Within DFT (PBEsol), LiCoF4 (Cmmm, #65) (remark: not the ground state) is found to have a total magnetic moment per atom of 0.0 Bohr magnetons per atom.
Sr2CoZnO2Se2 (P3m1) was studied in LDA+U, where its total magnetic moment per atom equals 0.4 Bohr magnetons per atom.
KCrS2O8 (P-3, #147) was studied in DFT (PBEsol), where its total magnetic moment per atom equals 0.2 Bohr magnetons per atom. In the lab, it shows a saturation moment per atom of 0.25 μB (powder, 1.8 K, magnetisation against field).
Within DFT-LDA, CoIrAl (F-43m, #216) (up-up-down magnetic order) is found to have a total magnetic moment per atom of 0.3 Bohr magnetons per atom.
Within HSE06 hybrid DFT, Gd3TiO (P-4m2, #115) (lattice fixed to that of Gd3ZrO) (remark: doubtful) is found to have a total magnetic moment per atom of 0.0 Bohr magnetons per atom.
PuSn3 (Pm-3m, #221) was studied in HISS (remark: not the ground state), where its total magnetic moment per atom equals 1.4 Bohr magnetons per atom.
Within DFT (PBEsol), CuHf (Pm-3m, #221) (remark: doubtful) is found to have a total magnetic moment per atom of 0.1 Bohr magnetons per atom.
Within HSE06 hybrid DFT, Sc3VO6 (R3, #146) is found to have a total magnetic moment per atom of 0.2 Bohr magnetons per atom.